Computed values

Calculations on α-chromia with DFT (PBE) yield a largest spin moment on one atom of 2.528 μB. Experimentally, it has an ordered moment of 2.48 μB (for Cr, spherical neutron polarimetry).

With DFT (PBE), we obtain for Fe$_{5}$Co$_{2}$Ni$_{3}$ [P4/mmm] a volume of 11.3 Å³/atom.

With HSE03, we obtain for BaSr2Sn3O6 [C2] (-2.4% biaxial strain in the (001) plane) a calculated smallest direct gap of 0.561 eV.

Calculations on a 2D form of lead(II) oxide (PbO) (-2.4% uniaxial strain in its plane, at right angles to a shortest lattice vector) with DFT (PBE) yield a hole mass (harmonic mean over directions) of 1.786 m_e, an energy relative to the unstrained cell of 1.163 meV/atom and a uniaxial stress, positive in tension of -0.322 N/m.

Calculations on RuSe2 [Pnnm] with DFT (PBE) yield a lowest optical phonon at the zone centre (negative if imaginary) of 123.0 cm⁻¹.

Calculations on Nb2CN [P4/mmm] with r2SCAN meta-GGA (remark: doubtful) yield an energy relative to the R-3m order of 48.13 meV/atom.

With PW91, we obtain for MnCoNi2 [Pmmm] (-2.4% biaxial strain in the (001) plane, other dimensions held) (remark: not the ground state) a magnetic moment of 1.25 μB/atom.

Calculations on Li$_{7}$Mg [P$\bar{6}$m2] with RPBE yield a density of states within about 0.2 eV of the Fermi level of 0.490 states/eV per atom.

With r2SCAN meta-GGA, we obtain for a 2D form of SnGeS$_{2}$Se$_{2}$ (+1% uniaxial strain along a shortest lattice vector) a transverse strain in the plane of -0.269 %.

With DFT (PBEsol), we obtain for In4Sb3P [P-43m] a shear modulus (Hill average) of 22.63 GPa, a Young's modulus (Hill average) of 58.60 GPa, an elastic constant C11 of 68.05 GPa, an elastic constant C12 of 37.27 GPa and an elastic constant C44 of 29.32 GPa.

Calculations on Ag3In [P-3m1] (+1.2% biaxial strain in the (0001) plane) with PET-OMat-S (machine-learned potential) (remark: without LO-TO splitting) yield a highest zone-center phonon of 153 cm-1.

Calculations on γ-CuBr [F-43m] with DFT (PBEsol) yield a volume of 21.8 Å³/atom. Measurements on it find a volume of 23.09 Å³/atom (diffraction).